Calculated properties

Formula, Space group, System, Theory, Result, measured
Al4Ge3Sb4SiO24(100), #25, -, r2SCAN+rVV10, semilocal electron affinity 5.44 eV; semilocal ionisation energy 8.28 eV, -
Ti7HfN8(100), #225, -, RPBE, adsorption energy of OH by RPBE -1.43 eV, -
PdF2, #87, -, r²SCAN, flatness of the equilibrium shape 1; elongation of the equilibrium shape 1.63, -
NaAgSnTe2, Pnma, interstitial H, "r2SCAN+rVV10, against HSE06's band edges", "defect's donor level, below the conduction-band bottom 0.71 eV; defect's acceptor level, above the valence-band top 0.56 eV; defect's deepest level, from the nearer band edge 0.56 eV; formation energy of interstitial H⁺ at the valence-band top 1.12 eV", -
Co2Fe3TiN, #123, -, r²SCAN, formation energy -0.53 eV/atom, -
Zn2Sr2LiAs3, #194, -, a fit to the RPA's screening (on r2SCAN's bands), inverse range of the screening 1.20 Å⁻¹, -
Fe4TaSc(20-23), #187, -, r²SCAN, surface energy 2.58 J/m2, -
Fe2O3, C2/m, -, r2SCAN+U, mean surface energy of the equilibrium shape 1.16 J/m²; share of the equilibrium shape on its main form of face 36 %; flatness of the equilibrium shape 1.18; elongation of the equilibrium shape 1.12; formation energy of a 5 nm particle -1.548 eV per atom, Fe2O3 (R-3c): mean surface energy = 1.357 J/m²
PdCdF6, #148, -, r2SCAN+rVV10, volume 13.0 Å³/atom, volume = 13.40 Å³/atom (diffraction)
TiGeSi, Cmcm, (041) surface, r²SCAN, work function 4.73 eV, -
AgBF6, #2, -, r2SCAN+rVV10, density 3.95 g/cm³; energy above competing phases 11 meV/atom; cohesive energy 3.93 eV/atom, -
PaSiSe, #71, -, r²SCAN, density 7.78 g/cm³; energy above competing phases 308 meV/atom; cohesive energy 5.32 eV/atom; states at Fermi level 0.73 per eV per atom, -
In26MoLiP26, #160, -, r2SCAN+rVV10, shear modulus 32 GPa; Young's modulus 83 GPa, -
Nb3Ti8SbO26, #10, -, r²SCAN, bulk modulus 178 GPa, -
Cu4MgSc(100), #216, -, r²SCAN, surface energy 1.62 J/m2, -
BeCo2Si(331), #225, -, r²SCAN, surface energy 2.74 J/m2, -
C1b NiMnSb, -, -, r²SCAN, density 7.63 g/cm³; energy above competing phases -119 meV/atom; cohesive energy 3.84 eV/atom; states at Fermi level 0.29 per eV per atom, density = 7530 kg/m³ (C1_b half-Heusler)
Zn9InC10N20, #1, -, SCAN, density 3.45 g/cm³, -
Zr2TeO6, #14, -, TASK, theoretical excess of the least direct gap over the band gap in TASK 0.21 eV, -
TiWB3, Cmcm, (131) surface, r²SCAN, work function 4.63 eV, -
Mo3In2O12, #15, -, r²SCAN, net magnetic moment 0.00 μB/atom, -
SnGe6, #148, -, HSE06, theoretical least direct gap 0.42 eV; theoretical band gap with spin-orbit coupling 0.30 eV, -
Hf3ScP4, #221, compare: mixture, PBEsol against the same mixture relaxed again, energy in PBEsol above the mixture of its competing phases 37 meV per atom, -
NiPdGe, P4/nmm, -, r²SCAN, theoretical band gap 0.00 eV, -